DFT results

At the r2SCAN+rVV10 level, Ra5N3 [C2/m] shows a ΔHf of -0.39 eV per atom.
According to band alignment in G0W0 (on r2SCAN's bands), monoclinic Na4(BH4)3Br(100) surface [P2/c, #13] has a G0W0 ionization potential of the most stable surface of 9.04 eV and an electron affinity χ of the lowest-energy surface from G_0W_0 of -0.10 eV.
According to r2SCAN, monoclinic Ba2Cu2ThSe5(10-1) surface [C2/m, #12] has a VBM depth below vacuum of 4.96 eV.
According to r2SCAN+rVV10, rhombohedral ScSiS3 [R-3, #148] has a mean atomic volume of 21.2 A^3/atom.
According to r2SCAN, rhombohedral Li2Zr2O3 [R-3m, #166] has a mean atomic volume of 10.2 A^3/atom.
At the a hybrid's calculation of manganese's light (HSE06 ΔSCF on r2SCAN+U's structure, scaled to measurement) level, trigonal SrCa2F6 [P-3m1, #164] (ion: Mn2+) shows a photon energy of Mn(II) emission of 2.49 eV.
At the r2SCAN level, rhombohedral ordered Ge0.5Si0.5 [R-3m, #166] shows a ΔHf of 0.01 eV per atom.
At the r2SCAN level, the (011) surface of Ca3MoO6 [P21/c] shows a surface energy γ of 1.12 J m⁻².
According to r2SCAN, rhombohedral TcSi15N31F [R3, #146] has a ΔHf of -0.55 eV per atom.
At the r2SCAN level, hexagonal LuPdIn [P-62m, #189] shows a total magnetic moment per atom of 0.00 μB per atom.
At the r2SCAN+D3 level, trigonal Zr13Te18 [P-31m, #162] shows a K0 of 50 GPa.
At the r2SCAN+rVV10 level, La2PtN2 [I4/mmm] shows a K0 of 131 GPa.
According to r2SCAN+rVV10, the (112) surface of Ag4PbMg13In2Te20 [P1] has a surface energy γ of 0.45 J m⁻².
According to r2SCAN, trigonal KLa2Te3 [P-3m1, #164] has a mean atomic volume of 37.4 A^3/atom.
At the r2SCAN level, monoclinic CsZr10O4N8(001) surface [P2/m, #10] shows a work function of 1.83 eV.
Measurements on Al2O3 (phase not stated) find a mean surface energy of 0.905 J/m² (face). According to r2SCAN, the (100) surface of Al2O3 [P-1] has a surface energy γ of 1.82 J m⁻².
According to r2SCAN, orthorhombic NaTi4SiN3 [Cmcm, #63] has a K0 of 101 GPa.
At the HSE06 level, cubic Mg7Co2O9 [Fm-3m, #225] (remark: the magnetic order is undecided) shows a max. atomic moment of 2.62 μ_B and a magnetic polarization J of 0.00 T.
At the r2SCAN level, monoclinic Fe2Al3 [C2/m, #12] shows a max. atomic moment of 2.23 μ_B, a magnetic polarization J of 0.00 T, a modulus of the electron spin polarization P(EF) of 0.00 % and an energy of the lowest non-ferromagnetic order relative to the ferromagnetic state of -10 meV per magnetic atom.
At the r2SCAN+rVV10 level, CsSc17Hf5Se24S12 [P1] shows a ΔHf of -1.92 eV per atom.
In the lab, ZnSiP2 (I-42d) shows a density of 3.39 g/cm³ (X-ray). In the lab, ZnSiP2 (chalcopyrite, I-42d) shows a smallest direct gap of 2.96 eV (298 K, at Gamma). At the HSE06 level, orthorhombic ZnSiP2 [Pca21, #29] shows a theoretical Eg (direct) of 2.18 eV, a ρ of 3.38 g cm⁻³ and a decomposition energy (negative if stable) of -142 meV atom⁻¹.
Experiment gives Ti2O3 (II) a formation enthalpy of -367 kcal/mol, or -3.18 eV/atom (298 K). According to r2SCAN+U, monoclinic Ti2O3 [Cc, #9] has a ΔHf of -3.08 eV per atom.
At the NEVPT2 level, MgCr2O7 [R-3m] shows an E(³T_2) of Ni²⁺ of 1.15 eV, a Ni²⁺ ³A_2 → ³T_1(F) transition energy of 1.94 eV and a ligand-field excitation energy to the ³T_1(P) state of nickel(II) of 3.54 eV.
According to r2SCAN, rhombohedral Hf3In2N2 [R-3m, #166] has a ΔHf of -1.11 eV per atom.
According to r2SCAN, monoclinic K2Cu2SnO4 [C2/c, #15] has a ΔHf of -1.28 eV per atom.
According to r2SCAN+rVV10, hexagonal MgZnBeTe3(11-20) surface [P61, #169] has a surface energy γ of 0.43 J m⁻².
At the r2SCAN level, tetragonal CaHfN2 [P4/nmm, #129] shows a ρ of 6.52 g cm⁻³, a decomposition energy (negative if stable) of 202 meV atom⁻¹ and a cohesive energy per atom of 6.12 eV per atom.
At the r2SCAN level, hexagonal VRu3Ir2 [P-62m, #189] shows a transport spin polarisation Pt (negative for minority spin) of 0.00 %, a ħω_p (minimum over directions) of 4.76 eV, a maximum plasma frequency over all directions of 4.98 eV, a resistivity × mean free path (ρλ) of 10.8 10⁻¹⁶ Ω m², a ρλ along the best axis of 10.3 10⁻¹⁶ Ω m² and a ρ0λ along the worst transport axis of 11.7 10⁻¹⁶ Ω m².
As measured, ErTaO4 (P2/c) has a volume of 12.17 Å³/atom (diffraction). At the r2SCAN level, ErTaO4 [C2/c] shows a mean atomic volume of 11.9 A^3/atom.
At the r2SCAN level, hexagonal ThTeS [P-62m, #189] shows a total magnetic moment per atom of 0.00 μB per atom.
According to PBEsol, monoclinic Bi2Si2O7 [C2/m, #12] has a theoretical energy band gap of 2.30 eV.
According to r2SCAN+rVV10, rhombohedral ordered InTe0.5Se0.5 [R3m, #160] has a mean atomic volume of 32.6 A^3/atom.